DFT results

According to PBE+D3(BJ), ZrVS₂Se₂ (space group P3̄m1) (biaxial ε_∥ = +3%, (0001) plane) has a net magnetic moment of 0.19 μB/atom.
At the PBE+U level, TiMnO₃-II (at 8 gigapascals) shows a net magnetic moment of 0.00 μB/atom.
According to GGA-PBEsol, NiPt₂CoFe₄ (space group Amm2) (strained +1.8% in shear between [001] and [010]) has a net magnetic moment of 1.68 μB/atom.
At the GGA-PBE level, IrCo (space group R-3m) (+1.2% uniaxial strain along [0001]) shows a net magnetic moment of 0.00 μB/atom.
At the r²SCAN level, MnLiF₃ (space group R3̄) (biaxial ε_∥ = -1.5%, (112̄0) plane) shows a net magnetic moment of 0.00 μB/atom.
According to r2SCAN+rVV10, VCrS₄ (space group P6̄m2) (biaxial ε_∥ = -1.5%, (0001) plane) has a net magnetic moment of 0.15 μB/atom.
According to DFT-LDA, Tl₂Zn₃CrSe₄ (space group P4̄m2) (with the lattice vectors of CrCo₃Tl₂Se₄) has a net magnetic moment of 0.35 μB/atom.
According to PBE+U, V₂CrKO₇ (space group P2/c) has a net magnetic moment of 0.27 μB/atom.
At the GGA-PBE level, NiPt₂Fe (space group P4/mmm) shows a net magnetic moment of 1.19 μB/atom.
At the GGA-PBE level, CoAl (space group R-3m) shows a net magnetic moment of 0.31 μB/atom.
According to HSEsol, rhombohedral CrCl₃ (space group R3̄) has a net magnetic moment of 0.00 μB/atom. When it is measured, the saturation moment per atom is 0.72 μB (in a saturating field, magnetometry).
At the GGA-PBEsol level, Co₅IrW₂ (space group Amm2) (with the lattice vectors of Ta₂IrCo₅) shows a net magnetic moment of 0.21 μB/atom.